Formula & Symmetry & System & Method & Remark & Result & measured \\
\hline
MgZn2O3 & P3m1 & - & DFT-PBEsol & - & minimum optical phonon frequency ω_min at the Γ point (imaginary modes negative) 82.95 cm^-1; lattice thermal conductivity (κxx + κyy + κzz)/3 at 300 K 34.69 W m⁻¹ K⁻¹; κL (⊥ c, 300 K) 38.15 W m⁻¹ K⁻¹; κph ∥ c at 300 K 27.77 W m⁻¹ K⁻¹; isotopically pure lattice thermal conductivity κ_pure at 300 K, averaged over x, y and z 37.40 W m⁻¹ K⁻¹ & - \\
YZnSn2 & P4/nmm & - & TM & - & DOS near EF (about ±0.2 eV) 0.408 states/eV per atom & - \\
Na2AuCoO4 & Cm & under biaxial strain of +1.5% in the (100) plane & DFT-PBEsol & doubtful: it relaxed to a cell whose proportions differ from the given one's by over 8% & ω_max(Γ) of the simulation cell 657.8 cm^-1; largest on-site spin moment 1.457 μ_B; strain-induced change in total energy 1.792 meV atom⁻¹; ⟨σ∥⟩ (tension positive) 1.323 GPa & - \\
TiN & P63/mmc & started as P63/mmc & DFT-PBEsol & - & phonon-limited basal-plane resistivity at 300 K 23.45 micro-ohm cm; e-ph resistivity at 300 K (I ∥ c) 11.45 micro-ohm cm; electron-phonon coupling parameter 0.698; electron mean free path (EMFP) at 300 K 5.429 nm & TiN (rock-salt, Fm-3m): resistivity = 25 μΩ cm \\
Ba3Sr & P-6m2 & - & hybrid DFT (HSE06) & - & atomic volume 65 Å3/atom & - \\
Sc3Pd2Al3Si & P-62m & - & optB88-vdW & - & ΔEf -0.8 eV per atom & - \\
Li5PS & P4/mmm & +1.6% strain applied along the [001] axis & rMGGAC & doubtful: the run may have ended in a false, metastable or unconverged electronic or spin state & theoretical Eg 2.3 eV & - \\
Rb2K2CdP2 & R-3m & - & DFT-PBEsol & - & directionally averaged hole effective mass (harmonic mean) 1.897 m0; polycrystalline shear modulus in the Voigt-Reuss-Hill approximation 7.88 GPa; Hill-averaged Young's modulus 20.35 GPa; elastic modulus C11 28.56 GPa; elastic modulus C12 11.19 GPa & - \\
AsP3 & R3 & - & PBEsol on HSE06 bands+SOC & - & isotropically averaged electron mobility μe at 300 K 108.4 cm²/(V s); in-plane (basal) electron mobility at 300 K 60.85 cm²/(V s); electron mobility along the c axis at 300 K 203.4 cm²/(V s); isotropically averaged hole mobility (T = 300 K) 222.1 cm²/(V s); hole mobility within the (001) plane at 300 K 230.2 cm²/(V s); hole mobility μh along [001] at 300 K 206.0 cm²/(V s) & - \\
ZrTiAg & I4mm & -2% uniaxial strain along [100] & PBEsol+DMFT & - & maximum long-time d-shell magnetic moment in the paramagnetic phase 0.157 μ_B; largest equal-time local magnetic moment of any d shell 1.662 μ_B; mass enhancement m*/m 1.123 & - \\
SrNiSeO6 & P312 & at 4 GPa & B3PW91 & - & theoretical Eg 3.4 eV & - \\
cubic Laves phase TaCr2 & - & +2% strain along the [111] axis, no transverse cell relaxation & rev-vdW-DF2 & - & theoretical Eg 0.0 eV & - \\
Mo6AlGe & Pm-3 & - & DFT-PBEsol & doubtful & mixing energy relative to Mo3Ge and Mo3Al in the Pm-3n structure -11.02 meV atom⁻¹ & - \\
Nb8Tl & Fmmm & lattice parameters set to Nb8Al values & DFT (r2SCAN) & - & minimum optical phonon frequency ω_min at the Γ point (imaginary modes negative) 74.45 cm^-1 & - \\
GaSc4InN6 & P3m1 & - & DFT-PBEsol & - & minimum optical phonon frequency ω_min at the Γ point (imaginary modes negative) 82.91 cm^-1 & - \\
GaAl3P3N & Pmm2 & - & DFT (r2SCAN) & doubtful & static dielectric constant κ 11 & - \\
Ir7Cu & Fm-3m & - & WC & doubtful & DOS near EF (about ±0.2 eV) 1.352 states/eV per atom & - \\
wolframite-type magnesium molybdate & P2/c & at 2 GPa & hybrid DFT (HSE06) & - & theoretical minimum direct energy gap 4.114 eV & MgMoO4 (C2/m): optical gap = 4.97 eV (the energy at which the edge's Urbach tails converge, from 100 to 500 K, by optical absorption, on a single crystal) \\
LuMoO4Br & P-1 & +1.6% strain along the [001] axis, no transverse cell relaxation & PET-OMAD-S (machine-learned potential) & without LO-TO splitting & highest Γ-point phonon frequency 910 cm^-1 & - \\
Zr3Pt6Fe2Co & C2/m & - & DFT-PBEsol & - & total magnetic moment per atom 0.4 Bohr magnetons per atom & - \\
ScNiC2 & P4/nmm & - & DFT (r2SCAN) & - & theoretical Eg 0.0 eV & - \\
PdV2O6 & P-1 & lattice parameters set to CuV2O6 values & DFT-PBEsol & - & minimum optical phonon frequency ω_min at the Γ point (imaginary modes negative) 101.6 cm^-1 & - \\
Ta5Ni & P-1 & - & DFT-PBEsol & - & theoretical Eg 0.0 eV & - \\
V2MoCr & F-43m & - & MS1 & - & atomic volume 13 Å3/atom & - \\